| Formula | Symmetry | System | Theory | Computed E_g [eV] | expt. |
|---|---|---|---|---|---|
| rhombohedral InAl3BP5 | No. 160 | - | B3LYP | 1.5 | - |
| spinel zinc gallate | - | - | GW (G0W0 from PBEsol) | 4.3 | - |
| cubic CdCoAl4O8 | No. 216 | in the CoCuAl4O8 lattice | PBEsol | 0.8 | - |
| monoclinic Cd6Se5Te | No. 12 | at 2 GPa | HSE06 | 0.0 | - |
| BaPdO3 | P63mc | on the lattice of CaPdO3 | PBEsol | 1.4 | - |
| tetragonal Ni8CuRhAl10 | No. 139 | biaxial ε_∥ = +4.5%, (001) plane | BEEF-vdW | 0.0 | - |
| Ga2PAs | Cm | +1% biaxial strain in the (010) plane | GW (G0W0 from r2SCAN) | 1.9 | unstrained Ga2PAs (alloy, F-43m): band gap 2.0 eV (300 K) |
| Ga4S4SeTe | C2/m | at 12 GPa | HSE06 | 0.0 | - |